Computed values

crystal, symmetry, case, method, remark, result, measured
zinc(II) nitrate (Zn(NO3)2), "Pa-3, no. 205", -, r2SCAN, -, density 3.00 g/cm³; energy above competing phases 5 meV/atom; cohesive energy 3.70 eV/atom, -
CuNbS2, "P6_3mc, no. 186", -, r2SCAN, -, net moment 0.00 μB per atom, -
Nb6GeSb(111) surface, "Pm-3, no. 200", -, r2SCAN, -, surface energy 2.02 J/m², -
sodium cadmium orthophosphate (NaCdPO4), "Pnma, no. 62", -, r2SCAN+rVV10, -, energy of formation -2.25 eV per atom, -
NaZnP, Pnma, -, HSE06, -, energy of formation -0.48 eV per atom, -
Na3HSe, "Pm-3m, no. 221", -, r2SCAN+rVV10, -, volume 17.9 Å³ per atom, -
strontium metagermanate (SrGeO3), "Pm-3m, no. 221", -, r2SCAN, -, net moment 0.00 μB per atom, -
Mg7Pt8Zn2Ge8, "R3m, no. 160", -, "r2SCAN, for the best-conducting or the mean polarisation", above a zero of ε1 at 2.82 eV that is too damped to count, energy of the lowest plasmon for the best-conducting or the mean polarisation 17.04 eV, -
Cu3AlS4, P-43m, -, r2SCAN+rVV10, -, volume 17.7 Å³ per atom, -
Ca3Cd2, "P4/mbm, no. 127", -, r2SCAN, -, width of the hyperbolic range of photon energy 0.00 eV; chroma C* 2; lightness L* 91; redness a* 1; yellowness b* 2; least plasma energy over polarisations 4.23 eV, -
RbAc2CuTeSe3, "Cmcm, no. 63", -, "PBEsol, harmonic", -, "top of the phonon spectrum by PBEsol 185 cm⁻¹; most imaginary phonon (negative, or 0 if there is none) by PBEsol 0 cm⁻¹; lowest optical phonon at Γ (negative if imaginary) by PBEsol 10 cm⁻¹; mean frequency of Cu's vibrations by PBEsol 101 cm⁻¹; mean force constant of Cu by PBEsol 43 N/m", -
Cu2TeBr6, "R-3, no. 148", -, r2SCAN+rVV10, -, mean electron mass 0.88 electron masses, -
Chevrel-phase Mo3Te4, -, -, r2SCAN+rVV10, -, volume 25.6 Å³ per atom, "volume 24.94 Å³/atom (293 K, diffraction)"
scheelite-type rubidium perrhenate, -, -, r2SCAN, -, volume 18.8 Å³ per atom, -
Sr3OI3Br, "P-1, no. 2", -, r2SCAN+rVV10, -, energy of formation -2.30 eV per atom, -
potassium monouranate (K2UO4), "Pbam, no. 55", temperature: 300, Boltzmann equation in r2SCAN, -, mean lattice thermal conductivity at 300 K by the Boltzmann equation in r2SCAN 4.59 W/(m K), -
zinc-blende beryllium telluride, -, -, HSE06, -, calculated band gap 2.70 eV, band gap 2.8 eV
Ga5P3Se2S, "Pmm2, no. 25", -, HSE06, -, volume 22.2 Å³ per atom, -
CaZn(SeCN)4, "P1, no. 1", -, DD-r2SCANH with spin-orbit coupling, -, calculated band gap 5.56 eV, -
PbBi2O3(TeO3), Cmc21, -, r2SCAN, -, density 8.76 g/cm³; cohesive energy 3.91 eV/atom, -
Li2LaSiN3, "C2/m, no. 12", -, r2SCAN, -, volume 12.9 Å³ per atom, -
ZrOS, R-3m, -, r2SCAN, -, net moment 0.00 μB per atom, -
Th2COCl2, "P-4m2, no. 115", -, HSE06, -, calculated band gap 1.76 eV, -
Cs2AgSbTe4, "I-42m, no. 121", -, HSE06, -, calculated least direct gap 1.08 eV, -
BeGeF4, P21, -, r2SCAN, -, "electronic permittivity 2.36; lowest optical vibration at Γ 50 cm⁻¹; highest vibration at Γ, with the longitudinal shift 969 cm⁻¹", -
NbOBr2F, "Imm2, no. 44", -, rev-vdW-DF2, -, volume 24.4 Å³ per atom, -
Li3Cu2Be, "Pmm2, no. 25", -, r2SCAN, -, volume 13.3 Å³ per atom, -
K3Sc2V3O12, "C2/c, no. 15", -, r2SCAN, -, density 2.96 g/cm³; energy above competing phases 9 meV/atom; cohesive energy 5.80 eV/atom, -
CaIr2Si2, "I4/mmm, no. 139", -, "phonons alone in r2SCAN, at 300 K", -, mean free path of electrons at 300 K in r2SCAN 15.8 nm, -
Ca4Ge3Si2O14, "P321, no. 150", -, r2SCAN, -, volume 12.6 Å³ per atom, -
Li17Sr6Si6, Fm-3m, -, r2SCAN, -, volume 21.4 Å³ per atom, -
Cs2LiFeCl6, "Fm-3m, no. 225", -, r2SCAN+rVV10, -, volume 25.3 Å³ per atom, -